GeSiO4 (Cmmm), +1% biaxial strain in the (100) plane, other dimensions held
functional: HSE06@PBE
calculated band gap: 4.30 eV

cubic BaF2 (Fm-3m)
functional: LDA
volume: 18.5 Å³/atom
lab value: volume 19.86 Å³/atom (diffraction)